DFT results

Crystal; Symmetry; System; Functional; Remark; Result; experiment
L12 ZrIr3; Pm-3m; -; PBE; -; "density of states within about 0.2 eV of the Fermi level 0.710 states/eV per atom; mean Fermi velocity 4.979 10⁵ m/s; shear modulus (Hill average) 152.2 GPa; Young's modulus (Hill average) 384.8 GPa; elastic constant C11 406.8 GPa; elastic constant C12 203.6 GPa"; -
double perovskite Sr2TiMoO6; Fm-3m; on the lattice of Sr2MnMoO6; PBEsol; -; density of states within about 0.2 eV of the Fermi level 0.288 states/eV per atom; -
rock-salt hafnium mononitride; Fm-3m; -; optB88-vdW; -; "density of states within about 0.2 eV of the Fermi level 0.300 states/eV per atom; mean Fermi velocity 11.08 10⁵ m/s; shear modulus (Hill average) 155.6 GPa; Young's modulus (Hill average) 393.0 GPa; elastic constant C11 606.2 GPa; elastic constant C12 110.8 GPa"; shear modulus 202 GPa (cubic), Young's modulus 498 GPa (rock salt, orientation average from single-crystal elastic constants), C11 679 GPa (295 K, neutron scattering), C12 119 GPa (295 K, neutron scattering)
Ge3C2; Cm; -0.75% biaxial strain in the (001) plane; PBE; -; "density of states within about 0.2 eV of the Fermi level 0.228 states/eV per atom; energy relative to the unstrained cell 0.969 meV/atom; mean in-plane stress, positive in tension -1.157 GPa"; -
AgSn; P63/mmc; -; PBEsol; -; density of states within about 0.2 eV of the Fermi level 0.364 states/eV per atom; -
NaGaOS; P3m1; -; PBEsol; -; density of states within about 0.2 eV of the Fermi level 0.307 states/eV per atom; -
SnTiS2Se2; P3m1; -; LDA (VWN); -; density of states within about 0.2 eV of the Fermi level 0.567 states/eV per atom; -
NbSSe; -; free-standing 2D crystal, +1.5% biaxial strain in its plane; AM05; -; "density of states within about 0.2 eV of the Fermi level 0.957 states/eV per atom; energy relative to the unstrained cell 6.408 meV/atom; mean in-plane stress, positive in tension 1.934 N/m"; -
rock-salt tantalum monocarbide; -; -; PBE; -; "density of states within about 0.2 eV of the Fermi level 0.321 states/eV per atom; mean Fermi velocity 9.452 10⁵ m/s"; -
SrNbAsS6; P312; -; PBEsol; doubtful; density of states within about 0.2 eV of the Fermi level 0.250 states/eV per atom; -
kesterite-type copper nickel tin sulfide; -; -2.25% biaxial strain in the (001) plane; PBEsol; -; "density of states within about 0.2 eV of the Fermi level 0.696 states/eV per atom; largest spin moment on one atom 0.004 μB; energy relative to the unstrained cell 4.238 meV/atom; mean in-plane stress, positive in tension -1.632 GPa; spin polarisation near the Fermi level -2.42 %"; -
Au2AgInSn; P-6m2; -; PBE; -; density of states within about 0.2 eV of the Fermi level 0.364 states/eV per atom; -
SrCaAl4Si4; P2/m; -2% biaxial strain in the (001) plane; RPBE; doubtful; density of states within about 0.2 eV of the Fermi level 0.089 states/eV per atom; -
Hg2PF; R3m; -; PBE; -; density of states within about 0.2 eV of the Fermi level 0.215 states/eV per atom; -
Fe2IrPt3Ni2; Pmmm; -; rVV10; -; "density of states within about 0.2 eV of the Fermi level 0.953 states/eV per atom; spin polarisation near the Fermi level -19.40 %; largest spin moment on one atom 2.965 μB"; -
dititanium nitride; I4_1/amd; on the lattice of Mo2N; PBEsol; -; density of states within about 0.2 eV of the Fermi level 0.597 states/eV per atom; -